Computed values

* pyrite-type PtSb2 (space group Pa-3): DFT (r2SCAN) ΔH$_f$ -0.53 eV per atom; vs measured: formation enthalpy = -161 kJ/mol (at 298 K, by direct synthesis calorimetry)
* HfOs (space group Pm-3m): the Boltzmann equation for a metal (on r2SCAN's electron-phonon coupling, with PBEsol's spin-orbit correction) r2SCAN electron mean free path at 300 K, including any spin-orbit correction 78.4 nm, intrinsic (phonon-limited) resistivity ρ at 300 K 4.64 μΩ·cm, 300 K resistivity of 8-nm-wide square nanowires from r2SCAN, corrected for spin-orbit interaction where applicable 37.8 μΩ·cm, τ$_{Drude}$ (300 K, r2SCAN, SOC-corrected where applicable) 76.4 fs, maximum-to-minimum directional resistivity ratio from r2SCAN with any spin-orbit coupling correction 1.00, r2SCAN electron-phonon resistivity at 300 K in the lowest-resistivity direction, including any SOC correction 4.64 μΩ·cm
* Sc4AsTe3 (space group Cmmm): DFT (r2SCAN) V/N 24.3 Å³ per atom
* orthorhombic Al2 Mg1 S4 (space group Cccm): DFT (r2SCAN) TDDFT reflectance at 58.4 nm 8.7 %, TDDFT reflectance at 30.4 nm 0.20 %, TDDFT absorption depth at 58.4 nm 23.0 nm, TDDFT absorption depth at 30.4 nm 460.2 nm
* orthorhombic ordered GaSb$_{0.25}$P$_{0.75}$ (space group Amm2): r2SCAN+rVV10 ΔH$_f$ -0.37 eV per atom
* orthorhombic Ge1 Tb4 Te3 (space group Cmmm): r2SCAN+rVV10 (remark: 4f moments left out) net magnetization 0.00 μ_B/atom
* cubic Cu3 K1 Se4 Ti1 (space group P$\bar{4}$3m): hybrid DFT (HSE06) ΔH$_f$ -0.83 eV per atom
* tetragonal Ni5 Sn1 Zn2 (space group I4/mmm): Ziman's formula (on r2SCAN's electron-phonon coupling, with PBEsol's spin-orbit correction) temperature coefficient of the phonon-limited resistivity at 300 K (r2SCAN, with any spin-orbit correction) 0.360 % per K
* (01$\bar{1}$1) trigonal Al2 Nb1 Ti3 surface (space group P$\bar{3}$m1): r2SCAN+rVV10 surface energy γ 2.52 J/m^2
* hexagonal Bi3 In3 Y10 (space group P$\bar{6}$2m), wavelength: 633, thickness: 10: DFT-PBEsol lowest of the three principal plasma energies 1.33 eV, intermediate-to-maximum principal plasma frequency ratio 1, R at 633 nm 49 %, Q$_{LSP}$ (−ε′/ε″) at 633 nm 0.00, L* value 75, a* (redness/greenness) -1
* orthorhombic Ag1 Al1 Mg2 S4 (space group Pmn2$_1$): hybrid DFT (HSE06) computed energy band gap 3.75 eV
* orthorhombic O7 Sr3 Zr2 (space group Cmc2$_1$): DD-RSH-CAM with spin-orbit coupling computed E$_g$^dir − E$_g$ (DD-RSH-CAM) 0.04 eV
* orthorhombic Cu2 Fe5 Li5 O12 (space group Imm2): r2SCAN+U+rVV10 bulk modulus 147 GPa
* VP2O7 (space group C2/c): r2SCAN+U bulk modulus 33 GPa
* monoclinic Co3 Li4 O16 Sb2 Sn3 (space group Cm): r2SCAN+U bulk modulus 129 GPa
* Mn3Co3Ga2 (space group P-4m2): Meep, on r2SCAN WGP ER (λ = 365 nm) 31.1 dB, TM transmittance of the wire-grid polarizer at 365 nm 67 %